Calculated properties

GW (G0W0 from PBE) gives ordered AlAs0.5P0.5 in P3m1 a calculated band gap E_g of 2.36 eV. AM05 gives AgCuCl2 in P3m1 (+3.6% biaxial strain in the (0001) plane, other dimensions held) a calculated band gap E_g of 0.70 eV. DFT (r2SCAN) gives CdZnSn2O6 in R3 a calculated band gap E_g of 2.03 eV. RPBE gives Bi1 Ge2 Sb3 Te8 in Cm (pressure: 1.5 GPa) a calculated band gap E_g of 0.00 eV. As measured, CsPbCl1.5Br1.5 (alloy, Pnma) has a band gap of 2.72 eV. PBEsol+D3 gives ordered CsPbCl1.5Br1.5 in P-4m2 a calculated band gap E_g of 1.55 eV. Experimentally, CdZn3O4 (alloy, P63mc) has a band gap of 2.46 eV (film, near-band-edge luminescence). DFT (PBEsol) predicts that CdZn3O4 in P3m1 (remark: doubtful: the gap is so narrow that the bands may be crossed or inverted) has a calculated band gap E_g of 0.14 eV. rev-vdW-DF2 gives Ge3 O8 Pb3 Zn2 in P4mm (constrained to the Zn2Ge3Sn3O8 lattice) a calculated band gap E_g of 0.00 eV. DFT (PBEsol) predicts that Ga2 N3 Sc1 in P3m1 has a calculated band gap E_g of 2.02 eV. In experiments on GaP (F-43m), the band gap is 2.24 eV (300 K). hybrid DFT (HSE06) gives zinc-blende GaP a calculated band gap E_g of 2.33 eV. HSE06@PBE predicts that Mo4SSe7 in Pm (+1.5% biaxial strain in the (001) plane) has a calculated band gap E_g of 1.18 eV. DFT (LDA) gives Al1 Nb1 Ru2 in P4/mmm (strained +2.25% in shear between [110] and [001]) a calculated band gap E_g of 0.00 eV. DFT (PBEsol) predicts that ordered Ga2.5Al2.5C3N in P3m1 (strained +5.4% in shear between [11-20] and [1-100]) (remark: doubtful: the gap is so narrow that the bands may be crossed or inverted) has a calculated band gap E_g of 0.02 eV.